Calculated properties

optB88-vdW run on Pt3Ir2Al [Cmmm, No. 65] finished: formation enthalpy = -0.27 eV atom⁻¹
MS0 run on LiBSe2 [I-42d, No. 122], -0.5% uniaxial strain along [001] finished: directionally averaged hole effective mass (harmonic mean) = 0.415 m0, optical transition energy (median) = 6.760 eV, energy relative to the unstrained structure = 0.050 meV atom⁻¹, uniaxial stress σ (positive in tension) = -0.190 GPa
HSE run on epsilon-FeSi [P213, No. 198] finished: calculated smallest valence-to-conduction band gap at the same k-point = 1.525 eV [expt.: smallest direct gap = 0.07 eV (cubic FeSi (B20), single crystal, 7 K, spectroscopic ellipsometry)]
MS0 run on Mg2AsBiO6 [R3] finished: me* = 0.70 m0
r²SCAN run on ZrTa2CrC4 [R3m, No. 160] finished: magnetization M = 0.29 μB/atom
r²SCAN run on Hf2CoGe2 [C2/m], at 15 GPa finished: lattice parameter a = 9.512 Å, lattice parameter b = 3.834 Å, calculated density = 12.43 g cm⁻³, ⟨dNN⟩ = 2.418 Å, mean distance between the Hf site and its first-shell neighbors = 2.878 Å
optB88-vdW run on Ba3FeTa2O9 [P-3m1] finished: D(E) averaged from about 0.4 eV below to about 0.4 eV above EF = 0.220 states/eV per atom, electron spin polarization in an energy window around EF = -100 %, maximum local spin moment = 3.610 μB
HSE run on Au2AlGaSe4 [I-4] finished: strong-absorption edge at α = 10 × 10⁴ cm⁻¹ = 2.516 eV, optical reflectance for 589 nm light = 24.82 %, real part of the complex refractive index at 589 nm = 2.965, optical extinction coefficient at a wavelength of 589 nm = 0.233, real part of the complex refractive index at 193 nm = 2.364, optical extinction coefficient at a wavelength of 193 nm = 1.409
optPBE-vdW run on C6H9AlF3NO [P21/c, No. 14] finished: V/N = 10.0 Å^3/atom
optB88-vdW run on Sr3Ir [P6322, No. 182] finished: D(E) averaged from about 0.2 eV below to about 0.2 eV above EF = 0.566 states/eV per atom
HSE06+D3 run on LaSiTe3 [P-31m] finished: calculated energy gap = 1.58 eV
GGA-PBEsol run on GdCoPbSi2 [Aem2, No. 39] finished: V/N = 18.5 Å^3/atom
r²SCAN run on HfTiIr4Zn2 [I-4m2], -1.6% biaxial strain in the (001) plane finished: lattice parameter a = 6.074 Å, c-axis lattice parameter = 12.84 Å, calculated density = 15.79 g cm⁻³, ⟨dNN⟩ = 2.659 Å, d_min(Zn–first shell) = 2.641 Å, maximum first-shell bond length around zinc = 3.291 Å
r²SCAN run on ZnIrBr6 [P3, No. 143] finished: calculated energy gap = 0.00 eV
BLYP+D3(BJ) run on Mg2SnSe4 [I-42m, No. 121] finished: lowest zone-center optical phonon frequency (negative if imaginary) = 80.60 cm⁻¹
r2SCAN+SOC run on HgScAu [P-62m, No. 189] finished: D(E) averaged from about 0.2 eV below to about 0.2 eV above EF = 0.608 states/eV per atom
HSE run on MoBiF6 [R-3, No. 148] finished: maximum local spin moment = 2.623 μB, optical transition energy (median) = 10.35 eV
rev-vdW-DF2 run on Ti4WMn5 [P4/mmm, No. 123] finished: D(E) averaged from about 0.2 eV below to about 0.2 eV above EF = 0.929 states/eV per atom, maximum local spin moment = 0.001 μB
GGA-PBEsol run on CePt [Cmcm, No. 63], +1.2% uniaxial strain along [100] finished: D(E) averaged from about 0.2 eV below to about 0.2 eV above EF = 3.130 states/eV per atom, Fermi-surface average of vF = 1.250 10⁵ m/s, electron spin polarization in an energy window around EF = 48.06 %, maximum local spin moment = 0.356 μB, energy relative to the unstrained structure = 0.715 meV atom⁻¹, uniaxial stress σ (positive in tension) = 0.776 GPa
LDA run on TaCu [Cmcm, No. 63] finished: calculated energy gap = 0.00 eV
HSE run on Sn3VS2Se6 [P3m1, No. 156] finished: magnetization M = 0.08 μB/atom
r2SCAN-L run on Ge2S3Se, free-standing 2D crystal, on the lattice of Sn2S3Se finished: calculated smallest valence-to-conduction band gap at the same k-point = 0.839 eV
GGA-PBEsol run on La4SbP2Se [P2/m, No. 10] finished: bulk elastic modulus = 72 GPa
rVV10 run on C7H6ClNO2 [P-1, No. 2], at 1.5 GPa (remark: doubtful) finished: me* = 4.30 m0